DFT results

Compound; Method; Atomic volume [Å^3/atom]; experiment
cubic potassium zinc fluoride; r2SCAN; 13.2; volume = 13.29 Å³/atom (diffraction)